First-principles data

Task: estimate the r²SCAN+rVV10 result for Re substituting for Se in β-InSe [P63/mmc] (6.25% Re).
Answer: a 4.022 angstrom, cell length c 16.25 angstrom, avg. dopant–NN distance (3 neighbors) 2.788 angstrom and atomic volume change ΔΩ/Ω0 -3.744 %

Q: What does PBEsol give for zeta′-Au₅Sn?
A: The a is 5.061 angstrom and the cell length c is 14.49 angstrom.
As measured, it has a = 5.092, c = 14.333 Å (diffraction).

Q: What does r2SCAN give for Ir3 V2 Zn1 [P4/mmm]?
A: The a is 2.802 angstrom and the cell length c is 10.45 angstrom.

Q: What does r2SCAN give for a substitutional Zn impurity at the Co site (site 4 of 5) in Co4 Rh1 [P6̄m2] (dopant: Zn, 12.5%)?
A: The a is 2.575 angstrom, the cell length c is 20.52 angstrom, the avg. dopant–NN distance (12 neighbors) is 2.583 angstrom and the atomic volume change ΔΩ/Ω0 is 2.405 %.

Task: estimate the r²SCAN+D3(BJ) result for a substitutional Ca impurity at the Bi site in paraguanajuatite (Bi₂Se₃) (1-in-14 replacement).
Answer: a 4.134 angstrom, cell length c 29.19 angstrom, avg. dopant–NN distance (6 neighbors) 2.952 angstrom and atomic volume change ΔΩ/Ω0 -1.083 %

Q: What does r2SCAN give for a substitutional Pt impurity at the Co site (14-fold site) in Al5 Co2 Rh1 Ru2 [P1] (1-in-6 replacement)?
A: The a is 2.960 angstrom, the unit cell dimension b is 6.539 angstrom, the cell length c is 6.555 angstrom, the avg. dopant–NN distance (14 neighbors) is 2.736 angstrom and the atomic volume change ΔΩ/Ω0 is 1.371 %.

Q: What does HSE06 give for As1 Fr1 Zn1 [P6̄m2]?
A: The a is 4.294 angstrom, the cell length c is 6.041 angstrom, the volumetric mass density is 6.255 g/cc, the mean NN distance is 2.955 angstrom and the minimum distance between any two atoms is 2.479 angstrom.

Task: estimate the r2SCAN result for C substituting for N (site 4 of 4) in Y6ScInN8 [P2/m] (6.25% C).
Answer: a 5.939 angstrom, unit cell dimension b 3.422 angstrom, cell length c 11.29 angstrom, avg. dopant–NN distance (6 neighbors) 2.467 angstrom and atomic volume change ΔΩ/Ω0 0.774 %

Q: What does rVV10 give for SiTe2 [C2/c]?
A: The a is 11.56 angstrom, the unit cell dimension b is 6.676 angstrom and the cell length c is 6.497 angstrom.

Q: What does r2SCAN give for Ga substituting for Al (next to 9 Al and 3 Cu) in Ag3Cu2Al3 [R3m] (1 in 12)?
A: The a is 2.847 angstrom, the cell length c is 52.51 angstrom, the avg. dopant–NN distance (12 neighbors) is 2.762 angstrom and the atomic volume change ΔΩ/Ω0 is 0.041 %.

Q: What does PBEsol give for Ti4Ni4GeSi3 [Pm]?
A: The a is 6.119 angstrom, the unit cell dimension b is 3.645 angstrom, the cell length c is 6.986 angstrom and the conventional-cell β is 90.27 deg.

Task: estimate the r2SCAN result for Na substituting for Mg in CsK3Mg2Pb2 [Pm] (1 in 8).
Answer: a 7.122 angstrom, unit cell dimension b 6.679 angstrom, cell length c 7.442 angstrom, avg. dopant–NN distance (2 neighbors) 3.057 angstrom and atomic volume change ΔΩ/Ω0 1.022 %